We ran GGA-PBEsol on the calcium scandium zirconium oxide CaSc2ZrO6 [R3] (at 2.5 GPa) and found that its static dielectric constant is 18.

When the lithium thallium bromide Li3Tl2Br5 [C2/m] ((001) in-plane biaxial strain of +1%) is calculated with r²SCAN, the static dielectric constant is 17.

When Ac2NOCl [P3m1] is calculated with r²SCAN, the static dielectric constant is 12.

We ran r²SCAN on Ca3BBiO3 [P6_3/mmc] and found that its static dielectric constant is 13.

When the rubidium lithium zinc sulfide RbLiZnS2 [C2/c] (under biaxial strain of +4.5% in the (100) plane, other dimensions fixed) is calculated with GGA-PBEsol, the static dielectric constant is 12.

When LiCdAlTe3 [Cm] is calculated with GGA-PBEsol, the static dielectric constant is 10.

We ran r²SCAN on PbMg3Se2Te2 [Amm2] and found that its static dielectric constant is 11.

We ran N12 on the calcium aluminum vanadium oxide Ca2AlVO6 [Fm-3m] (remark: doubtful) and found that its static dielectric constant is 73.

When the yttrium scandium sulfide YScS4 [P-1] is calculated with r²SCAN, the static dielectric constant is 13.

Experimentally, unstrained SrIn2O4 (Pnma) has a static permittivity of 12.3 (polycrystal, 96.5% dense, microwave dielectric measurement). We ran r²SCAN on calcium ferrite-type strontium indium oxide ((001) in-plane biaxial strain of -1.6%) and found that its static dielectric constant is 12.

We ran r²SCAN on Rb2AsOF5 [I4mm] (+0.5% biaxial strain in the (110) plane) and found that its static dielectric constant is 5.

When PoGa2S4 [I4/m] (+1.2% biaxial strain in the (001) plane) is calculated with r²SCAN, the static dielectric constant is 13.

We ran GGA-PBEsol on Mg2HgZnTe2S2 [Fmm2] (remark: doubtful) and found that its static dielectric constant is 12.

We ran r²SCAN on BaMgAsH [P3m1] and found that its static dielectric constant is 14.

Experiment gives BaB2SnO6 (R-3) a static permittivity of 8.5 (low-temperature cofired ceramic). We ran r²SCAN on BaB2SnO6 [R-3] and found that its static dielectric constant is 10.

We ran GGA-PBEsol on CsGeO6I [P312] (lattice fixed to that of RbGeO6I) and found that its static dielectric constant is 7.

When In4AlP5 [Imm2] is calculated with GGA-PBEsol (remark: doubtful), the static dielectric constant is 13.

When FrRbK2OBr2 [I4mm] is calculated with r²SCAN, the static dielectric constant is 7.

When Ba2BiNbO6 [C2/m] is calculated with r2SCAN+D3(BJ), the static dielectric constant is 205.

We ran GGA-PBEsol on Cs2Au2Zn2TeSe3 [Cm] and found that its static dielectric constant is 11.

We ran GGA-PBEsol on LiNaSO4 [I-4] and found that its static dielectric constant is 5.

We ran r²SCAN on YNaO2 [C2/m] and found that its static dielectric constant is 13.

We ran GGA-PBEsol on Ca2La2Ag2SeS5 [Cm] (remark: doubtful) and found that its static dielectric constant is 17.

We ran r²SCAN on the sodium palladium fluoride Na2PdF6 [P-3m1] and found that its static dielectric constant is 29.

We ran r²SCAN on the yttrium scandium indium nitride YScIn2N4 [C2/m] ((001) in-plane biaxial strain of -1.2%) and found that its static dielectric constant is 45.

When LaCO3F [P-62m] is calculated with r²SCAN, the static dielectric constant is 13.

When the zinc hafnium oxide ZnHfO3 [R3c] (under uniaxial strain of -0.75% in the [1-100] direction) is calculated with GGA-PBEsol, the static dielectric constant is 29.

We ran GGA-PBEsol on CuAlSSe [Cc] and found that its static dielectric constant is 10.

When Be2Cd2ZnHgS6 [Cm] ([100]–[010] shear strain: +2.25%) is calculated with r²SCAN, the static dielectric constant is 11.

When MgB2SiN4 [I-42m] is calculated with r2SCAN+D3(BJ)-ATM, the static dielectric constant is 11.

When CdAlSbSe [R3m] (lattice fixed to that of CdAlSbS) is calculated with GGA-PBEsol (remark: doubtful), the static dielectric constant is 12.

We ran GGA-PBEsol on the calcium thallium iodide CaTl2I4 [C2/m] (under uniaxial strain of -1.2% in the [010] direction) and found that its static dielectric constant is 12.